DFT results

Calculations on AlInN$_{3}$Y [C2/m] (in the unit cell of ScInAlN$_{3}$) with DFT-PBEsol yield a mean distance to the closest neighbouring atom of 2.150 Å and an avg. NN distance at the Y site (6 neighbors) of 2.281 Å.
Calculations on AgCs$_{2}$I$_{6}$Y [P4/mmm] with PET-OMAD-S (machine-learned potential) yield an elastic stiffness constant C$_{44}$ of 3.28 GPa, an isotropic Poisson ratio (VRH) of 0.308, an isotropic aggregate V$_{P}$ of 2.238 km/s, a transverse acoustic velocity v$_{T}$ in polycrystalline form of 1.179 km/s and a θ$_{D}$ from elastic constants of 112.0 K.
When unstrained Sc2Si2O7 (C2/m) is measured, the volume is 11.47 Å³/atom (diffraction). Calculations on thortveitite (scandium disilicate) [C2/m] (+1% (001) biaxial strain) with rigid-ion Morse (force field) yield an average volume per atom of 11.8 Å^3/atom.
Calculations on GaAlP2 [R3m] (-1.5% uniaxial strain along [1-100]) with PET-OMAD-S (machine-learned potential) yield a strain energy of 1.685 meV per atom and a uniaxial tensile stress (negative in compression) of -1.755 GPa.
With DFT-PBE, we obtain for hexagonal Dy$_{3}$Tb$_{5}$FeAl$_{3}$ [P6$_{3}$mc] an E$_{form}$ of -0.23 eV per atom.
With DFT-PBEsol, we obtain for Cu$_{4}$Ga$_{3}$O$_{8}$Sc [P$\bar{3}$m1] an average volume per atom of 11.4 Å^3/atom.
With vdW-DF-cx, we obtain for MgZnO2 [P4/mmm] a softest optical mode frequency at q = 0 (negative if unstable) of 177.0 1/cm.
With WC, we obtain for N$_{2}$NbZr [I4$_{1}$/amd] (+2% (001) biaxial strain) (remark: doubtful: it includes the strain energy of another functional's geometry) a strain energy of 6.548 meV per atom.
Calculations on ordered Ge$_{1.5}$Si$_{1.5}$C [P3m1] with PW91 yield a N(E) within ~0.2 eV of E$_{F}$ of 0.208 states/eV per atom.
Calculations on ordered GeS$_{0.5}$Te$_{0.5}$ [Cm] (-3% (100) biaxial strain) with DFT-PBE yield an average volume per atom of 24.9 Å^3/atom.
Calculations on SnGe6Si3 [Cm] with r2SCAN+rVV10 yield a m$_{e}$* of 0.19 mₑ.
Calculations on Au$_{2}$In$_{3}$Sn [R3m] with PET-OMAD-S (machine-learned potential) (remark: without LO-TO splitting) yield a top zone-centre optical mode of 131 1/cm.